{"formula": "Mg2YIr2", "sg": "I4/mmm, no. 139", "xc": "r²SCAN", "remark": "without LO-TO splitting", "top optical phonon [cm-1]": 352}
{"formula": "CaZn4Se5", "sg": "I-4m2, no. 119", "xc": "HSE06", "remark": "without LO-TO splitting", "top optical phonon [cm-1]": 285}
{"formula": "LiAgIn2", "sg": "Fm-3m, no. 225", "xc": "HSE06", "remark": "without LO-TO splitting", "top optical phonon [cm-1]": 251}
{"formula": "CaMg2Sb2", "sg": "P-3m1, no. 164", "case": "+0.5% uniaxial strain parallel to [11-20]", "xc": "r²SCAN", "remark": "without LO-TO splitting", "top optical phonon [cm-1]": 252}
{"formula": "TiNb3CN3", "sg": "Pm-3m", "xc": "SevenNet-l3i5 (machine-learned potential)", "remark": "without LO-TO splitting", "top optical phonon [cm-1]": 504}
{"formula": "Zn4S2SeTe", "sg": "Cm", "xc": "PET-OMAD-S (machine-learned potential)", "remark": "without LO-TO splitting", "top optical phonon [cm-1]": 294}
{"formula": "NiAs-type SnCu", "sg": "P63/mmc", "case": "+2.4% biaxial strain in the (10-10) plane, other dimensions held", "xc": "PET-OMAD-S (machine-learned potential)", "remark": "without LO-TO splitting", "top optical phonon [cm-1]": 201}
{"formula": "Cd2Pb2SeTe3", "sg": "P3m1", "xc": "PET-OMat-S (machine-learned potential)", "remark": "without LO-TO splitting", "top optical phonon [cm-1]": 139}
{"formula": "Ga2Al2PAs3", "sg": "Fmm2", "case": "+1.5% biaxial strain in the (001) plane", "xc": "r²SCAN", "remark": "without LO-TO splitting", "top optical phonon [cm-1]": 408}
{"formula": "TaPt6Sn", "sg": "P4/mmm", "xc": "PBEsol", "remark": "without LO-TO splitting", "top optical phonon [cm-1]": 177}
{"formula": "ordered Cd0.75Hg0.25Te", "sg": "R3m, no. 160", "case": "under 1 GPa", "xc": "r²SCAN", "remark": "without LO-TO splitting", "top optical phonon [cm-1]": 159}
{"formula": "silicon carbide", "sg": "C2/m, no. 12", "lab value": "SiC (3-layer polytype, F-43m): highest zone-centre phonon 795 cm⁻¹ (Raman)", "xc": "PBEsol", "remark": "without LO-TO splitting", "top optical phonon [cm-1]": 948}